DFT results

When Mg2NF (space group I41/amd) is calculated with HSE06, the volume is 10.9 Å³/atom. In experiments on Mg2NF (I41/amd), the volume is 11.00 Å³/atom (diffraction).
We ran r2SCAN on Ba1 In1 Pd2 (space group Pnma, orthorhombic) and found that its volume is 24.6 Å³/atom.
When B6 Mo5 (space group Cmmm, orthorhombic) is calculated with PBEsol, the volume is 9.7 Å³/atom.
We ran r2SCAN on V6CrGa (space group Pm-3) and found that its volume is 13.2 Å³/atom.
When Al2 S2 Se1 (space group Cc, monoclinic) is calculated with r2SCAN, the volume is 22.9 Å³/atom.
When O5 Si1 Sn3 (space group Cc, monoclinic) is calculated with r2SCAN, the volume is 16.4 Å³/atom.
We ran r2SCAN on Hf3 Pb1 (space group I4/mmm, tetragonal) and found that its volume is 22.2 Å³/atom.
We ran r2SCAN on Hf1 Ni6 Si4 (space group R-3m, rhombohedral) and found that its volume is 11.8 Å³/atom.
When DyPd4P3 (space group P4/mmm) is calculated with r2SCAN, the volume is 16.0 Å³/atom.
When Ba4 S5 Sn1 (space group I4/m, tetragonal) is calculated with r2SCAN+rVV10, the volume is 31.1 Å³/atom.
We ran r2SCAN+rVV10 on TiMoB2 (space group Amm2) and found that its volume is 10.2 Å³/atom.
When Cu3 Ga1 In2 Se6 (space group C2, monoclinic) is calculated with HSE06, the volume is 23.9 Å³/atom.